formula; space group; functional; result; observed
MnP-type palladium monogermanide; -; BEEF-vdW; volume 17 Å³/atom; volume 15.75 Å³/atom (diffraction)
Mg2Cu; #70; PBE0; formation energy -0.1 eV/atom; formation enthalpy -29.41 kJ/mol (calorimetry)